DFT results

hybrid DFT (HSE06) gives AlCuPdRh (space group No. 216) (under 12 GPa pressure) a volume of 12.5 Å3/atom. hybrid DFT (HSE06) gives Th3P4-type N4Zr3 (+0.5% isotropic strain within the (110) plane) a theoretical minimum vertical band gap of 1.537 eV, an energy relative to the unstrained structure of 0.706 meV/atom and a mean in-plane stress σ_∥ (positive = tensile) of 1.998 GPa. In experiments on unstrained N4Zr3 (cubic (c-N4Zr3), I-43d), the band gap is 1.6 eV. RPA@r2SCAN gives tetragonal F2Mg an E_f of -3.82 eV per atom. When it is measured, the formation enthalpy is -1113 kJ/mol (298 K). DFT (r2SCAN) predicts that C3Ge2 (space group No. 12) has an E_f of 0.96 eV per atom. SCAN+rVV10 predicts that MnRuScSi2 (space group No. 119) has a volume of 15.1 Å3/atom. PBEsol+DMFT gives LiPbRhTi (space group No. 216) (under 5 GPa pressure) a largest local d moment surviving at long times in the paramagnet of 0.027 μB and a maximum short-time (τ = 0) d-shell moment of 1.637 μB. DFT (PBEsol) gives AsSb3Y4 (space group No. 65) a volume of 27.4 Å3/atom. hybrid DFT (HSE06) predicts that BiDy4Pt4Sb3 (space group No. 215) has a theoretical bandgap energy of 0.00 eV. r2SCAN+SOC gives BaCdCu2Zn (space group I-4m2) a DOS near E_F (about ±0.2 eV) of 0.472 states/eV per atom. hybrid DFT (HSE06) gives Br4KPdRb (space group No. 47) (under +1.12% shear between [001] and [100]) a theoretical bandgap energy of 2.64 eV. DFT (PBEsol) gives HgPb2S4Zn (space group No. 156) an electron effective mass m* of 0.68 m₀. rSCAN gives AuRh3 (space group No. 187) (remark: doubtful: it includes the strain energy of another functional's geometry) an E_f of 0.16 eV per atom. r2SCANh gives AgBr4LiZn (space group No. 82) a volume of 28.4 Å3/atom. hybrid DFT (HSE06) gives Mn3Nb2Sn (space group No. 166) (same cell size and shape as Nb2Mn3Ge) a total magnetic moment per atom of 1.98 Bohr magnetons per atom. GFN1-xTB (tight binding) gives zinc-blende BP (space group F-43m) (-1% uniaxial strain along [110]) a volume of 11.9 Å3/atom. In the lab, unstrained BP (F-43m) shows a volume of 11.68 Å³/atom (diffraction). DFT (r2SCAN) predicts that AuCl3CsK3 (space group No. 221) has an E_f of -1.70 eV per atom. MACE-MPA-0 (machine-learned potential) gives Al4Bi3In2P3 (space group No. 156) (remark: doubtful: it relaxed to a cell whose proportions differ from the given one's by over 8%) an arithmetic mean of the Voigt and Reuss shear moduli of 13.66 GPa, a Hill-averaged Young's modulus of 37.78 GPa, a C11 of 73.85 GPa, a C12 of 40.62 GPa, a C13 of 44.26 GPa and a C33 of 79.43 GPa. DFT (r2SCAN) predicts that HfAgGa (space group P-6m2) (on the lattice of HfPdGa) (remark: without LO-TO splitting) has a highest-frequency Γ mode without LO–TO splitting of 239 cm^-1. DFT-LDA predicts that MoRuTaV (space group No. 99) (remark: doubtful: it includes the strain energy of another functional's geometry) has an E_f of -0.25 eV per atom. DFT (r2SCAN) predicts that CsPSn (space group No. 160) has a ρ of 4.634 g cm⁻³, a mean NN distance of 2.934 angstrom, a lattice parameter along the a axis of 4.092 angstrom, a lattice parameter c of 20.95 angstrom and a mean distance between the cesium site and the 3 closest atoms of 3.472 angstrom. DFT (r2SCAN) gives Na2TeO4 (space group I-42m) a lattice parameter along the a axis of 5.734 angstrom, a lattice parameter c of 8.064 angstrom, a ρ of 2.975 g cm⁻³ and a mean NN distance of 1.963 angstrom. In the lab, Na2TeO4 (orthorhombic, Pbcn) shows a density of 4.28 g/cm³ (measured density). SG4 gives BaCuMg (space group No. 187) a basal-plane resistivity scaling figure of merit (ρ_0λ) of 15.11 10⁻¹⁶ Ω m² and a product of resistivity and electron mean free path along the c direction of 22.30 10⁻¹⁶ Ω m². DFT (PBEsol) predicts that Cd3Mg2S5 (space group No. 166) ((10-10) biaxial strain, ε_∥ = +2%, ε_⊥ = 0) has a frequency of the lowest Γ-point optical mode (negative values denote imaginary frequencies) of 44.73 cm^-1. DFT-LDA gives HfPtZn4 (space group No. 191) a theoretical bandgap energy of 0.00 eV. hybrid DFT (HSE06) predicts that Hf2S3Se3Sn (space group No. 146) (same cell size and shape as Hf2TiS3Se3) has a theoretical bandgap energy of 0.88 eV. DFT (PBEsol) gives BrHK2S (space group No. 11) a hole conductivity effective mass (directional harmonic mean) of 1.697 m₀, an arithmetic mean of the Voigt and Reuss shear moduli of 6.31 GPa, a Hill-averaged Young's modulus of 16.61 GPa, a Poisson's ratio (Hill) of 0.317 and a polycrystalline P-wave velocity of 3.189 km s⁻¹. DFT (r2SCAN) gives Rb4SSe (space group No. 123) (-1% isotropic strain within the (001) plane) an energy relative to the unstrained structure of 0.779 meV/atom and a mean in-plane stress σ_∥ (positive = tensile) of -0.305 GPa. TPSS gives tetrataenite (FeNi) (uniaxial ε_[100] = +3%, ε_⊥ = 0) (remark: doubtful) an energy relative to the unstrained structure of 11.35 meV/atom. DFT-LDA predicts that BiISr2 (space group No. 166) has a volume of 37.5 Å3/atom. DFT (r2SCAN) gives CsH6InLiRb (space group No. 156) a volume of 17.1 Å3/atom. hybrid DFT (HSE06) predicts that Cd2Mg2NaP3 (space group No. 166) has a theoretical bandgap energy of 1.38 eV. DFT (r2SCAN) gives ClScSe (space group No. 216) a volume of 22.7 Å3/atom.